Computed values

Q: What does MACE-MPA-0 (machine-learned potential) give for Co4MoTi5 (P4/mmm) (+1.5% equibiaxial strain in (110))?
A: The atomic volume is 13.9 Å³ per atom.

Task: estimate the DFT-PBEsol result for Ni5Si (Cmmm) (remark: without LO-TO splitting).
Answer: maximum zone-center phonon frequency (no LO-TO splitting) 328 cm^-1

Task: estimate the r2SCAN0 result for MnO (manganese monoxide) (Cmc21) (-3% (001) biaxial strain, out-of-plane dimension fixed).
Answer: magnetization M 0.00 μ_B/atom

Q: What does DFT-r2SCAN give for TiCoSi (P63mc)?
A: The ΔH_f is -0.68 eV atom⁻¹.

Task: estimate the PBEsol+U result for AuCuY2 (Fm-3m).
Answer: mean density of states in a window of roughly ±0.2 eV centred on E_F 0.563 states/eV per atom and average Fermi velocity 4.339 10⁵ m/s

Q: What does BLYP give for In3O8ScSr2 (Cm) (remark: doubtful: it includes the strain energy of another functional's geometry)?
A: The ΔH_f is -2.33 eV atom⁻¹.

Q: What does PET-MAD-S 1.6 (machine-learned potential) give for MoO6Zn3 (R3) (+1% equibiaxial strain in (0001))?
A: The atomic volume is 11.0 Å³ per atom.

Task: estimate the DFT-r2SCAN result for Nb2RuTa2 (I4/mmm).
Answer: atomic volume 17.0 Å³ per atom

Q: What does DFT-HSE06 give for ordered Cd0.5Mg0.5S0.25Te0.5Se0.25 (Amm2)?
A: The calculated electronic band gap is 1.97 eV.

Task: estimate the PBE0 result for SiH3Br (Cmc21) (at 2 GPa).
Answer: calculated electronic band gap 6.47 eV

Task: estimate the DFT (LDA) result for MoSe3TeZr (P3m1) (+0.5% equibiaxial strain in (0001)).
Answer: atomic volume 22.8 Å³ per atom

Task: estimate the PBEsol+SOC result for CoGeMn2 (F-43m) (uniaxially strained by -1.5% along [001]) (remark: doubtful).
Answer: magnetization M 0.75 μ_B/atom
When unstrained CoGeMn2 (F-43m) is measured, the saturation moment per atom is 0.7475 μB (polycrystal, 5 K, SQUID).

Task: estimate the EAM (force field) result for AlAu2 (Fm-3m).
Answer: atomic volume 18.7 Å³ per atom

Task: estimate the HISS+SOC result for Cu2GeTe4Zn (I-4).
Answer: calculated electronic band gap 0.78 eV

Q: What does optB88-vdW give for CoNiS2 (P-4m2) (uniaxially strained by +1.5% along [100])?
A: The magnetization M is 0.00 μ_B/atom.

Task: estimate the r2SCAN+D3(BJ)-ATM result for MoCu2Al (P63/mmc).
Answer: ΔH_f 0.19 eV atom⁻¹

Q: What does RS-DDH give for scheelite-type strontium molybdate(VI)?
A: The calculated electronic band gap is 6.34 eV.

Task: estimate the DFT-HSE06 result for Al2AsIn2N3 (Cmm2).
Answer: wavenumber of the lowest-lying optical phonon at the Brillouin zone centre (negative if imaginary) 90.54 cm^-1

Task: estimate the DFT-HSE06 result for SrAuPtSi2 (I-4m2) (on the lattice of SrAuCuSi2).
Answer: calculated electronic band gap 0.00 eV

Q: What does vdW-DF-cx give for AgAl4Cu (P4/mcc)?
A: The atomic volume is 16.3 Å³ per atom.

Q: What does DFT-PBEsol give for Al4TaTi3 (C2/m)?
A: The mean density of states in a window of roughly ±0.2 eV centred on E_F is 0.737 states/eV per atom, the Voigt–Reuss–Hill shear modulus is 77.15 GPa, the VRH-averaged elastic modulus E is 193.8 GPa, the ν_H is 0.256, the polycrystalline longitudinal sound velocity is 6.448 km/s and the transverse acoustic velocity v_T in polycrystalline form is 3.694 km/s.

Task: estimate the DFT (LDA) result for AlMnSi (P4/nmm).
Answer: magnetization M 0.57 μ_B/atom

Task: estimate the DFT-r2SCAN result for CsRbLi2Mg2O4 (Cm).
Answer: maximum zone-centre vibrational frequency of the computational cell 597.0 cm^-1 and formation energy referenced to the C2/m phases of CsLiMgO2 and RbLiMgO2 4.341 meV atom⁻¹

Task: estimate the SevenNet-0 (machine-learned potential) result for RhScZn4 (F-43m).
Answer: Voigt–Reuss–Hill shear modulus 13.55 GPa, VRH-averaged elastic modulus E 38.87 GPa, C11 111.1 GPa, C12 92.41 GPa, C44 17.37 GPa and ν_H 0.434